Simulation summary

1. MgPbSn4Se6 (P2/m): r²SCAN theoretical gap between filled and empty levels 0.018 eV
2. Na3BiO4 (P2/c): LDA theoretical smallest direct gap 1.191 eV [experimental value: band gap 2.61 eV (monoclinic, powder)]
3. Ge (P4_2/mnm), (001) surface, H-passivated thin film, t = 10.0 Å: LDA electron affinity 3.66 eV
4. monoclinic Nb6C5 (C2/m), In substitutional on Nb (site 1 of 2), 1 of 18 replaced: GGA-PBEsol density of states within about 0.4 eV of the Fermi level 0.323 states/eV per atom
5. Ti4AuInC2 (P-6m2): WC density of states within about 0.2 eV of the Fermi level 0.693 states/eV per atom
6. LaPd4Ga (Cmmm): HSE12s bulk modulus 125 GPa
7. LiNbIrAl (F-43m), (110) surface, 4.3 Å thin film: r2SCAN+SOC surface energy 2.19 J/m2
8. AcHO2 (P21/m), (100) surface, 17.3 Å film: r²SCAN surface energy 0.55 J/m2